Simulation summary

tetragonal LaIrSi3 in I4mm; PET-OMat-S (machine-learned potential); average volume per atom 18.3 Å³ per atom [measured: volume = 18.04 Å³/atom (diffraction)]
orthorhombic Zn2Hg2SeTe3 in Pmm2; HSE06 hybrid DFT; average volume per atom 30.5 Å³ per atom
SrAuZn2Ga in Imm2; r2SCAN+SOC; average volume per atom 20.6 Å³ per atom
monoclinic Zr2PSe2 in C2/m; optPBE-vdW; average volume per atom 23.1 Å³ per atom
rock-salt barium oxide, +0.5% equibiaxial strain in (110); r2SCAN meta-GGA; average volume per atom 21.4 Å³ per atom
TlMgAlCl6 in P312; vdW-DF2; average volume per atom 28.4 Å³ per atom
tetragonal Ti2PdNiZn2In2 in P-4m2; PET-OMat-S (machine-learned potential); average volume per atom 16.1 Å³ per atom
rhombohedral cesium lead bromide in R-3c; B3LYP; average volume per atom 43.8 Å³ per atom [measured: CsPbBr3 (Pnma): volume = 39.66 Å³/atom (293 K, diffraction)]